First-principles data

* tetragonal Al2CuNi in P4/mmm, +1.2% biaxial strain parallel to (001): MACE-MPA-0 (machine-learned potential) volume 13 Å³/atom
* orthorhombic Ge2NiPt2 in Amm2, uniaxially strained by +0.5% along [100]: MACE-MPA-0 (machine-learned potential) volume 15 Å³/atom
* cubic AsGaMo6 in Pm-3, +2% biaxial strain parallel to (001): PET-MAD-S 1.6 (machine-learned potential) volume 16 Å³/atom
* ScAlO3 in R-3c: rigid-ion Morse (force field) volume 10 Å³/atom [experiment: ScAlO3 (Pnma): volume 9.30 Å³/atom (283 K, diffraction)]
* tetragonal Na2O6TiW in P4/mmm: r2SCAN formation energy -2.6 eV/atom
* trigonal AlAsIn2P2 in P3m1: PBEsol formation energy -0.3 eV/atom
* cubic NTi in Fm-3m, using the ScN cell parameters: MACE-MPA-0 (machine-learned potential) bulk modulus 121 GPa [experiment: unstrained NTi (rock-salt, Fm-3m): bulk modulus 318 GPa]
* hexagonal NbS4W in P-6m2: LDA (remark: doubtful: it includes the strain energy of another functional's geometry) formation energy -1.2 eV/atom
* corundum-type In2O3 in R-3c, +2.25% uniaxial strain along [11-20]: PBE+D3(BJ) computed smallest direct gap 1.130 eV [experiment: unstrained In2O3 (cubic, Ia-3): band gap 2.8 eV (direct)]
* trigonal C2Hf2SiZr in P3m1, -3.6% biaxial strain in (0001), no Poisson relaxation: PBEsol mean distance to the nearest neighbour 2.304 Å, shortest distance from Hf to its first shell of neighbours 2.191 Å, longest distance from Hf to its first shell of neighbours 2.281 Å
* monoclinic HfO4Ti in Pc, uniaxially strained by +1% along [100]: PBE longest distance from O to its first shell of neighbours 2.183 Å, mean transverse strain -0.297 %
* Mo6CaS8 in R-3, -1.6% uniaxial strain along [0001]: PET-OMat-S (machine-learned potential) volume 19 Å³/atom
* trigonal Ga3InSSe3 in P3m1: PBE+D3(BJ) formation energy -0.6 eV/atom
* Al3Ga4As7 in R3m: PBE density 4.433 g/cm³, mean distance to the nearest neighbour 2.484 Å, lattice constant a 4.063 Å, lattice constant c 69.53 Å, mean distance from the Al site to its 4 nearest neighbours 2.482 Å
* hexagonal AgCo3 in P-6m2: r2SCAN magnetic moment 1.3 μB/atom
* tetragonal O4TiZr in I-4m2, +2% biaxial strain in (001), no Poisson relaxation: PET-OMat-S (machine-learned potential) energy relative to the unstrained cell 13.26 meV/atom, mean in-plane stress, positive in tension 7.684 GPa
* tetragonal O2RuSSr in P4/mmm: WC (remark: doubtful) largest spin moment on one atom 0.320 μB
* orthorhombic O8VWZr2 in Cmmm, -1% biaxial strain parallel to (001): HSE06 largest spin moment on one atom 2.375 μB
* tetragonal CdMgTe2 in I-42d: PBEsol computed band gap 1.5 eV
* PdNi3Si4 in Pm, +3% biaxial strain in the (001) plane, other dimensions held: PET-OMat-S (machine-learned potential) energy relative to the unstrained cell 23.83 meV/atom, mean in-plane stress, positive in tension 9.125 GPa
* TaWS2Se2 in P3m1, -1.2% uniaxial strain along [1-100]: PBE+D3(BJ) volume 19 Å³/atom
* orthorhombic O16Si3Sn9 in C222, -1.5% biaxial strain parallel to (001): r2SCAN volume 14 Å³/atom
* GeSb2SeTe3, sheet, +0.5% biaxial strain in its plane: PBE computed band gap 0.2 eV
* orthorhombic AgAs2CuS2 in Pmn21, uniaxially strained by -1.5% along [100]: PBEsol density of states within about 0.4 eV of the Fermi level 0.085 states/eV per atom, energy relative to the unstrained cell 0.847 meV/atom, uniaxial stress, positive in tension -0.856 GPa